Calculated properties

PET-OMAD-S (machine-learned potential) gives AlMo$_{2}$Zr$_{3}$N$_{6}$ [#156] (uniaxially strained by +3% along [0001]) a mean atomic volume of 10.8 Å^3/atom.
PBE gives Pt$_{2}$Co$_{3}$Fe$_{5}$ [#123] a mean atomic volume of 12.6 Å^3/atom.
rigid-ion Morse (force field) predicts that TiGeO4 [P-4m2] (at 8 GPa) has a mean atomic volume of 10.4 Å^3/atom.
As measured, unstrained SiC (P3m1) has a volume of 10.33 Å³/atom (diffraction). PET-OMat-S (machine-learned potential) gives 15R-SiC [R3m] (-1% biaxial strain in the (0001) plane) a mean atomic volume of 10.3 Å^3/atom.
LDA predicts that ZnSnCd$_{2}$O$_{4}$ [#38] (at 6 GPa) has a mean atomic volume of 12.6 Å^3/atom.
Experimentally, Sn (I41/amd) has a volume of 27.05 Å³/atom (diffraction). GFN1-xTB (tight binding) gives β-tin a mean atomic volume of 22.2 Å^3/atom.
PBE+U predicts that MnZnLiF$_{6}$ [#150] has a mean atomic volume of 11.6 Å^3/atom.
When unstrained Sb (R-3m) is measured, the volume is 30.14 Å³/atom (diffraction). PBE gives rhombohedral antimony (uniaxially strained by +0.5% along [11$\bar{2}$0]) a mean atomic volume of 32.8 Å^3/atom.
Experiment gives KSnSb (P63mc) a volume of 35.89 Å³/atom (diffraction). WC predicts that KSnSb [P63mc] has a mean atomic volume of 35.6 Å^3/atom.
PET-MAD-S 1.6 (machine-learned potential) gives Ga$_{2}$CO [#156] a mean atomic volume of 12.3 Å^3/atom.
PBE gives In2AsP [P-4m2] (-2% uniaxial strain along [001]) a mean atomic volume of 27.8 Å^3/atom.
PBE+D3(BJ) predicts that ordered W$_{0.5}$Mo$_{0.5}$S$_{2}$ [#187] (uniaxially strained by +2.4% along [11$\bar{2}$0]) has a mean atomic volume of 17.6 Å^3/atom.
PET-OMAD-S (machine-learned potential) predicts that AlGa$_{5}$In$_{2}$N$_{8}$ [#156] (biaxial ε$_{∥}$ = -1.6%, (0001) plane) has a mean atomic volume of 12.0 Å^3/atom.
When unstrained NaK3Se2O8 (P-3m1) is measured, the volume is 16.29 Å³/atom (diffraction). r²SCAN gives glaserite-type NaK$_{3}$Se$_{2}$O$_{8}$ (uniaxially strained by -1.5% along [1$\bar{1}$00]) a mean atomic volume of 15.6 Å^3/atom.
PET-MAD-S 1.6 (machine-learned potential) gives SnTi$_{5}$N$_{6}$ [#12] (biaxial ε$_{∥}$ = +3%, (001) plane) a mean atomic volume of 10.5 Å^3/atom.
SevenNet-l3i5 (machine-learned potential) gives Sn$_{4}$Ni$_{4}$AuAg [#6] (uniaxially strained by -1.2% along [010]) a mean atomic volume of 17.4 Å^3/atom.
LDA predicts that zirconium ditelluride (ZrTe$_{2}$) [#164] has a mean atomic volume of 27.7 Å^3/atom.
SevenNet-l3i5 (machine-learned potential) gives ZrPb$_{4}$O$_{6}$ [#167] a mean atomic volume of 17.1 Å^3/atom.
PW91 gives ZnCdMg$_{2}$O$_{4}$ [#123] (biaxial ε$_{∥}$ = -1%, (100) plane) a mean atomic volume of 11.0 Å^3/atom.
PET-OMAD-S+D3(BJ) (machine-learned potential) predicts that CuInBr4 [P2/m] has a mean atomic volume of 24.3 Å^3/atom.
Experimentally, MnSi (P213) has a volume of 11.82 Å³/atom (diffraction). PBEsol predicts that manganese monosilicide (MnSi) [#216] has a mean atomic volume of 18.8 Å^3/atom.
SevenNet-0 (machine-learned potential) predicts that PbSn3Se8 [Cmmm] (remark: doubtful: it relaxed to a cell whose proportions differ from the given one's by over 8%) has a mean atomic volume of 31.1 Å^3/atom.
When unstrained MoN (P63mc) is measured, the volume is 10.01 Å³/atom (diffraction). PBEsol gives δ-molybdenum mononitride [#186] (uniaxially strained by +2.4% along [0001]) a mean atomic volume of 9.9 Å^3/atom.
PET-OMAD-S (machine-learned potential) gives Sn$_{2}$CSi [#160] a mean atomic volume of 20.8 Å^3/atom.